First-principles data

- hexagonal Mn₃Cd₂O₈ (P6₃mc, No. 186): PBE lattice constant a 5.906 Å, lattice constant c 10.36 Å
- orthorhombic BiInBa₂ (Amm2, No. 38): revPBE density of states within about 0.2 eV of the Fermi level 0.628 states/eV per atom, mean Fermi velocity 3.096 10⁵ m/s
- ilmenite-type manganese metastannate (R3̄, No. 148), neutral Mn interstitial (Mnᵢ), calculated in a cell of 40 atoms: PBE net spin moment of the cell 4.927 μB, largest spin moment on one atom 4.405 μB
- Si3C2Ge (Imm2), P substituting for C, 25% P: r2SCAN+D3(BJ) density of states within about 0.4 eV of the Fermi level 0.146 states/eV per atom
- hexagonal Pb₂W(0001) surface (P6₂22, No. 180), t_film = 5.0 Å: PBEsol density of states within about 0.2 eV of the Fermi level 0.984 states/eV per atom
- trigonal TiSSe (P3m1, No. 156), Te atom occupying a Se lattice site (Te_Se), substituted fraction x = 1/9: SevenNet-l3i5 (machine-learned potential) (remark: doubtful: it includes the strain energy of another functional's geometry) substitution energy 0.61 eV
- hexagonal LiNbO₂ (lithium niobite) (P6₃/mmc, No. 194), (112̄0) face, t_film = 4.4 Å: PBEsol work function 3.03 eV
- tetragonal Sn₃MgO₄ (I4mm, No. 107): r2SCAN+D3(BJ) mean electron mass 0.32 electron masses
- Cs2BrI (P4/mmm): PBEsol mean electronic relative permittivity 3.353, long-wavelength refractive index (mean over directions) 1.831, birefringence (extraordinary less ordinary index) -0.006
- Ga₂In₆Se₆TeS, isolated sheet: HSE06 (remark: doubtful) electron affinity 3.97 eV
- monoclinic Mo₂S₃Se (Cm, No. 8): r2SCAN+D3(BJ) lattice constant a 12.60 Å, lattice constant b 3.204 Å, lattice constant c 5.545 Å, density 5.502 g/cm³, mean distance to the nearest neighbour 2.419 Å, β of the conventional cell 98.28 °
- tetragonal NbTiZr₂Ba₄O₁₂ (I4/mmm, No. 139): PBE (remark: doubtful) density of states within about 0.4 eV of the Fermi level 0.182 states/eV per atom
- Nb2CN (P-3m1): LDA density of states within about 0.2 eV of the Fermi level 0.422 states/eV per atom, mean Fermi velocity 4.587 10⁵ m/s
- GeSnO4 (Cmmm): r2SCAN energy of formation -1.83 eV per atom
- Cd3SSeTe (Imm2), (100) surface, 4.4 Å film: HSE06@PBE electron affinity 3.55 eV
- Suzuki-type CdNa₆Cl₈, neutral Na interstitial (Naᵢ), calculated in a cell of 30 atoms: PBE theoretical widest gap near the Fermi level 3.194 eV, theoretical gap between filled and empty levels 0.000 eV
- tetragonal BaMn₂As₂ (barium manganese arsenide) (I4/mmm, No. 139), neutral Ba-site vacancy (V_Ba), 25-atom host supercell, chemical potentials taken from the elemental phases: PBEsol defect formation energy 3.19 eV
- pseudobrookite-type magnesium dititanate(001) surface, t_film = 10.0 Å: LDA+U electron affinity 3.62 eV
- tetragonal Al₄CuRh(100) surface (I422, No. 97), t_film = 6.0 Å: r2SCAN (remark: doubtful) density of states within about 0.2 eV of the Fermi level 0.375 states/eV per atom
- orthorhombic ZrTiO₄ (zirconium titanate) (P2₁2₁2, No. 18): HSE06 theoretical band gap 4.17 eV [experiment: ZrTiO4 (alloy, Pbcn): band gap 3.65 eV (diffuse reflectance at room temperature)]
- orthorhombic TiHf₂C₃(010) surface (Cmmm, No. 65), t_film = 13.5 Å: PBEsol work function 4.29 eV
- YSc7N8 (C2/m): PET-OMat-S (machine-learned potential) shear modulus (Hill average) 143.7 GPa, Young's modulus (Hill average) 343.3 GPa
- monoclinic AlSc₅N₆ (C2/m, No. 12), O atom occupying a N lattice site (O_N) (next to 6 Sc), substituted fraction x = 1/12: PBE substitution energy -2.92 eV
- anhydrite II (calcium sulphate): r2SCAN theoretical widest gap near the Fermi level 6.879 eV, theoretical gap between filled and empty levels 6.879 eV
- hexagonal ZrN (zirconium mononitride) (P6₃/mmc, No. 194), C atom occupying a N lattice site (C_N), (0001)-oriented, in-plane biaxial strain of +0.8%, 1 of 18 sites doped: PBEsol lattice constant a 3.190 Å, lattice constant c 5.428 Å, mean distance from the doped site to its 6 nearest neighbours 2.285 Å, change in volume per atom 0.148 %
- cubic rhenium trioxide, neutral Re-site vacancy (V_Re), Re-rich limit, 32-atom supercell: PBEsol defect formation energy 12.15 eV
- tetragonal NiRuSi₄ (P4/mmm, No. 123), Mn atom occupying a Ru lattice site (Mn_Ru), substituted fraction x = 1/4: LDA (remark: doubtful: it includes the strain energy of another functional's geometry) substitution energy 0.54 eV
- tetragonal Ag₂SrSi₂ (I4/mmm, No. 139): PBE density of states within about 0.4 eV of the Fermi level 0.303 states/eV per atom
- Ti2Mo5 (Fmmm): EAM (force field) shear modulus (Hill average) 91.38 GPa, Young's modulus (Hill average) 238.2 GPa, Poisson's ratio (Hill average) 0.303
- L10 iron palladium(110) surface, t_film = 15.3 Å: MEAM (force field) surface energy 2.06 J/m²
- rhombohedral ScAlO₃ (scandium aluminate) (R3c, No. 161): MACE-MPA-0 (machine-learned potential) bulk modulus 180 GPa [experiment: ScAlO3 (Pnma): bulk modulus 218 GPa (isothermal equation of state from diffraction to 5.2 GPa)]
- cotunnite-type calcium hydride(010) surface, t_film = 8.8 Å: PBEsol ionization potential 4.27 eV